According to PBEsol, Sb substituting for Si (next to 6 Ni and 2 Si) in PtNi3Si4 (space group P21/m) (1 in 16) has a substitution energy E_sub of 1.41 eV.
According to HSE12, a neutral fluorine-site vacancy in manganese hafnium fluoride MnHfF6 (space group Fm-3m, no. 225) (32-atom supercell) has a calculated maximum gap around the Fermi energy of 3.183 eV, a calculated electronic gap between occupied and empty levels of 2.184 eV, a total spin moment ms of the cell of 19 μ_B and a largest local spin magnetic moment μ_spin of 4.491 μ_B.
According to r2SCAN, the copper oxide Cu2O (space group Pn-3m, no. 224) has a volume per atom of 12.8 Å³ per atom. Experiment gives Cu2O (Pn-3m) a volume of 12.97 Å³/atom (diffraction).
According to r2SCAN, a neutral platinum-site vacancy (next to 6 Mg and 6 Pt) in intermetallic MgPt2 (space group I4_1/amd, no. 141) (24-atom supercell) has an average outward breathing displacement of the defect's nearest neighbours of -0.002 Å and a maximum host-atom displacement Δr_max of 0.070 Å.
According to vdW-DF2, the (11-20) facet of intermetallic PtCuAl (space group P-3m1, no. 164) (film thickness 4.2 Å) (remark: doubtful: it includes the strain energy of another functional's geometry) has a γ_surf of 0.86 J/m2.
At the PBEsol+U level, the (100) surface of PbFCl-type CeOCl (space group P4/nmm) (4.0 Å film) shows a largest local spin magnetic moment μ_spin of 0.987 μ_B.
At the BEEF-vdW level, Zr substituting for Hf (next to 4 C and 1 N) in Hf8C4N3 (space group C2/m) (1 in 16) (remark: doubtful: it includes the strain energy of another functional's geometry) shows a substitution energy E_sub of 0.12 eV.
At the LDA level, the (101) facet of intermetallic MgTi (space group P4/nmm, no. 129) (film thickness 8.2 Å) (remark: doubtful: it includes the strain energy of another functional's geometry) shows a γ_surf of 1.44 J/m2.
At the HISS level, the (001) facet of CaSe2O5 (space group C2/c, no. 15) (film thickness 8.0 Å) shows a CBM depth below vacuum of 1.90 eV.
At the HISS level, the (010) surface of Ni2AlP (space group P21/c) (10.9 Å film) (remark: doubtful: it includes the strain energy of another functional's geometry) shows a γ_surf of 1.67 J/m2.
According to r²SCAN+D3(BJ), a neutral selenium-site vacancy (site 3 of 3) in gallium selenide Ga2Se3 (space group C2/m, no. 12) (Ga-rich environment, 30 atoms per supercell) has a defect formation energy of 0.51 eV.
At the HSE06 level, the (001) surface of W3GaAl3Ge2 (space group C2) (20.0 Å film) (remark: doubtful: it includes the strain energy of another functional's geometry) shows a γ_surf of 2.14 J/m2.
At the r2SCAN level, a tin-for-palladium substitution in palladium copper gallium oxide PdCuGaO4 (space group Imma, no. 74) (1 of 4 replaced) shows an a-axis lattice constant of 5.916 Å, a b lattice parameter of 6.103 Å, a c-axis length of 8.504 Å, an average of the 6 shortest interatomic distances from the doping site of 2.074 Å and a volume change per atom of 1.728 %.
According to r²SCAN+D3(BJ), a 2D sheet of vanadium selenide VSe2 (space group Cmce, no. 64) (2L) has a cleavage energy Ecl of 0.45 J/m2.
At the rMS-RPBEl level, an arsenic-for-sulfur substitution (site 4 of 4) in tantalum tungsten sulfide TaW3S8 (space group Imm2, no. 44) (1 of 16 replaced) (remark: doubtful: it includes the strain energy of another functional's geometry) shows a substitution energy E_sub of 1.85 eV.
At the LDA level, the (100) surface of V4W5 (space group I4/mmm) (9.2 Å film) shows an electron work function of 4.07 eV.
According to HSE06, a platinum-for-rhodium substitution in intermetallic RhPd7 (space group Fm-3m, no. 225) (1 of 4 replaced) has a DOS near EF (about ±0.4 eV) of 1.203 states/eV per atom.
According to r²SCAN+SOC, the (100) facet of lanthanum nickel copper silicide LaNiCuSi2 (space group I-4m2, no. 119) (film thickness 6.1 Å) has a γ_surf of 1.56 J/m2.
At the LDA level, the (110) facet of K2GeF6 (space group Fm-3m, no. 225) (film thickness 11.6 Å) (remark: doubtful: it includes the strain energy of another functional's geometry) shows a γ_surf of 0.24 J/m2.
At the GAM level, a neutral cobalt-site vacancy in manganese cobalt silicide MnCo2Si (space group P4/mmm, no. 123) (32-atom supercell, referenced to the pure elements) (remark: doubtful: it includes the strain energy of another functional's geometry) shows a defect formation energy of 2.89 eV.
At the LDA level, the (010) facet of MnBSi (space group P2_1/m, no. 11) (film thickness 7.1 Å) (remark: doubtful: it includes the strain energy of another functional's geometry) shows a γ_surf of 2.87 J/m2.
According to PBEsol, Sn2HfGeO8 (space group Cmmm, no. 65) has a volume per atom of 11.6 Å³ per atom.
According to r2SCAN, intermetallic Y2ZrCo2 (space group Immm, no. 71) has an a-axis lattice constant of 3.773 Å, a b lattice parameter of 5.753 Å, a c-axis length of 9.400 Å, a density of 6.297 g/cc, a mean NN distance of 2.580 Å and a shortest interatomic distance d_min of 2.268 Å.
At the PBEsol+DMFT level, Mn2CoIn (space group F-43m) shows a largest lasting magnetic moment of any d shell in the paramagnetic regime of 3.632 μ_B and a largest instantaneous d-shell moment m_inst of 3.773 μ_B.
According to r2SCAN, Ca7In3O2 (space group Cmmm) has a DOS near EF (about ±0.4 eV) of 0.302 states/eV per atom.
According to r2SCAN, a sulfur-for-nitrogen substitution in Ir2LaB2N (space group I4/mmm, no. 139) (1 of 5 replaced) (remark: doubtful) has a substitution energy E_sub of 0.68 eV.
At the AM05 level, the (101) facet of titanium nickel silicide TiNi2Si3 (space group I4/mmm, no. 139) (film thickness 3.7 Å) (remark: doubtful) shows an electron work function of 4.37 eV.
At the PBEsol level, the silver aluminum fluoride Ag2AlF5 (space group Immm, no. 71) (remark: doubtful) shows a directionally averaged hole effective mass (harmonic mean) of 4.281 m_e.
At the HLE16 level, Mg2CuAs2O8 (space group P-1) shows a total magnetic moment per atom of 0.08 Bohr magnetons per atom.
At the r2SCAN level, Ho2SbO2 (space group I4/mmm, no. 139) shows a total magnetic moment per atom of 1.56 Bohr magnetons per atom.
According to HSE06, Ag2Y2TeS3 (space group Cm, no. 8) has a calculated energy gap of 1.58 eV.
At the r2SCAN level, a neutral Pt vacancy (8-fold site) in Pt3NiAl4 (space group P4/mmm) (32-atom cell) shows a DOS near EF (about ±0.4 eV) of 0.360 states/eV per atom.